At the HSE06 level, LiVF6 (C2/m) shows a calculated least direct gap of 4.89 eV. At the r²SCAN level, Ta₃Be₅Sn (R3m) shows a density of 10.15 g/cm³, an energy above competing phases of 51 meV/atom, a cohesive energy of 5.29 eV/atom and a states at Fermi level of 0.34 per eV per atom. According to r²SCAN, Cs₂FeF₆ (I4/mmm) has a magnetic moment of 0.44 μB per atom. At the r2SCAN+rVV10 level, Zr2N2S (P-3m1) shows a density of 5.56 g/cm³, an energy above competing phases of 11 meV/atom and a cohesive energy of 6.95 eV/atom. According to r²SCAN, Lu₆VSb₂ (Cmcm) has a largest atomic moment of 2.94 μB, a magnetisation of 0.01 T, a size of the spin polarisation at Fermi level of 4 % and a lead of parallel spins over the best other order of -189 meV per magnetic atom. At the r²SCAN level, CaV₄O₅ (I4/m) shows a spin polarisation of a current along its best direction of 0.0 %, a largest altermagnetic splitting of 0.00 eV, a mean altermagnetic splitting of 0.000 eV and a lead of the best altermagnetic order over the best other of -28.8 meV per magnetic atom. According to r²SCAN, Na₂RuSbO₆ (R3̄) has a formation energy of -1.61 eV per atom. Measurements on ThSiO4 (thorite, I41/amd) find a density of 6.7 g/cm³. According to PBE, ThSiO₄ (I4₁/a) has a density of 7.32 g/cm³, an energy above competing phases of 67 meV/atom and a cohesive energy of 7.17 eV/atom. At the r2SCAN+D4 level, NH₃SO₂ (C2) shows a volume of 10.1 Å³ per atom. According to r²SCAN, Re₂RhAl₂ (I4/mmm) (treated as non-magnetic) has a calculated band gap of 0.00 eV. At the r²SCAN level, AcCuSn (P4₂mc) shows a density of 8.28 g/cm³, an energy above competing phases of 29 meV/atom, a cohesive energy of 4.16 eV/atom and a states at Fermi level of 0.52 per eV per atom. At the PBE level, BaCa₂I₃Br₃ (P2₁/m) shows a volume of 57.9 Å³ per atom. At the r2SCAN+rVV10 level, Tl5InTe4 (P4/nbm) shows a volume of 39.2 Å³ per atom. At the r2SCAN+U level, FePdF₄ (Cmmm) shows a calculated least direct gap of 0.65 eV. According to r2SCAN+rVV10, NaBS₂O₈ (P2/c) has a formation energy of -1.80 eV per atom. At the PET-MAD, harmonic (on a structure that the potential relaxed and DFT didn't) level, BaHgO₂ (P6₃/mmc) shows a lowest optical phonon at Γ (negative if imaginary) by a learned potential of 25 cm⁻¹, a highest phonon at Γ without the LO shift by a learned potential of 748 cm⁻¹, a lowest phonon among the waves that double the cell (negative if imaginary) by a learned potential of 13 cm⁻¹, a most imaginary phonon (negative, or 0 if there is none) by a learned potential of 0 cm⁻¹, a top of the phonon spectrum by a learned potential of 748 cm⁻¹ and a mean phonon frequency by a learned potential of 234 cm⁻¹. At the r²SCAN level, NiFe(CN)₄ (Cmmm) shows a formation energy of 0.31 eV per atom. At the r2SCAN+rVV10 level, AgTi₂VSe₆ (P3̄1m) (element: Ag) shows a mean binding energy of the Ag of 0.04 eV per atom, a swelling with the Ag, against the emptied crystal of 12.1 %, an energy above rivals with all the Ag removed of 13 meV per atom, a mean binding energy of Ag of 0.04 eV and an energy above rivals once emptied of Ag of 13 meV per atom. At the PBE level, GeSiO₄ (I4̄) shows a density of 2.86 g/cm³, an energy above competing phases of 13 meV/atom and a cohesive energy of 5.64 eV/atom. At the r2SCAN+U level, Li₂CaTiO₄ (Pc) shows a magnetic moment of 0.00 μB per atom. Experimentally, CaGeO3 (perovskite, Pnma) has a density of 5.17 g/cm³. At the r²SCAN level, CaGeO₃ (R3̄c) shows a density of 5.13 g/cm³, an energy above competing phases of 70 meV/atom and a cohesive energy of 5.33 eV/atom. Experimentally, Mo0.6W0.4S2 (alloy, P63/mmc) has an optical gap of 1.83 eV (film, 5.2 nm, A exciton peak in optical transmission). According to r2SCAN+rVV10, W₂Mo₃S₁₀ (Cm) has a calculated band gap of 1.06 eV. According to r²SCAN, MgAgAs-type YAuPb has a density of 10.43 g/cm³, an energy above competing phases of -108 meV/atom, a cohesive energy of 4.28 eV/atom and a states at Fermi level of 0.03 per eV per atom. According to r2SCAN+rVV10, HgAu₂S₂ (C2/m) has a density of 9.16 g/cm³ and a cohesive energy of 3.04 eV/atom. At the r²SCAN level, Li2TiV3O8 (R-3m) shows a magnetic moment of 0.00 μB per atom. According to r2SCAN+rVV10, NbTeI₃ (P2/c) has a density of 5.59 g/cm³ and a cohesive energy of 3.28 eV/atom. According to HSE06, Cr₂SbAsO₆ (Pmc2₁) has a calculated band gap of 2.50 eV. At the r²SCAN level, Cs2GeP2 (Ibam) shows a volume of 34.7 Å³ per atom. According to r2SCAN+rVV10, GdYI₅Br (P1) has a density of 4.48 g/cm³, an energy above competing phases of 77 meV/atom and a cohesive energy of 3.79 eV/atom. At the r2SCAN+rVV10 level, La2ThSnS6 (P21/m) shows a volume of 24.9 Å³ per atom. At the r²SCAN level, NiCr2Se4 (C2/m) shows a calculated band gap of 0.35 eV. According to r2SCAN+rVV10, Li₂BiO₂I (Amm2) has a magnetic moment of 0.00 μB per atom.